Computed values

Within GGA-PBEsol, hexagonal SrPdO3 [P63mc, no. 186] (remark: without LO-TO splitting) is found to have a highest zone-center phonon frequency of 627 cm-1.

Within PET-MAD-S 1.6+D3(BJ) (machine-learned potential), orthorhombic Cs2PdH3Cl [Amm2, no. 38] (remark: doubtful: it relaxed to a cell whose proportions differ from the given one's by over 8%; without LO-TO splitting) is found to have a highest zone-center phonon frequency of 2022 cm-1.

Within r²SCAN, tetragonal perovskite SrRuO3 [I4/mcm, no. 140] (biaxially strained by -0.5% in the (110) plane) (remark: without LO-TO splitting) is found to have a highest zone-center phonon frequency of 664 cm-1.

Within GGA-PBEsol, rutile-type SiO2 (remark: without LO-TO splitting) is found to have a highest zone-center phonon frequency of 926 cm-1. Experimentally, it has a highest zone-centre phonon of 966.2 cm⁻¹ (Raman).

Within HSE, MgTi2Cr [P4/mmm] (remark: without LO-TO splitting) is found to have a highest zone-center phonon frequency of 348 cm-1.

half-Heusler ZrPtSn was studied in GGA-PBEsol (remark: without LO-TO splitting), where its highest zone-center phonon frequency equals 193 cm-1.

Within PET-MAD-S 1.6 (machine-learned potential), hexagonal LiAuGe2 [P-6m2, no. 187] (remark: without LO-TO splitting) is found to have a highest zone-center phonon frequency of 415 cm-1.

Within rVV10, VF2Cl2 [P2/c] (at 3 GPa) (remark: without LO-TO splitting) is found to have a highest zone-center phonon frequency of 591 cm-1.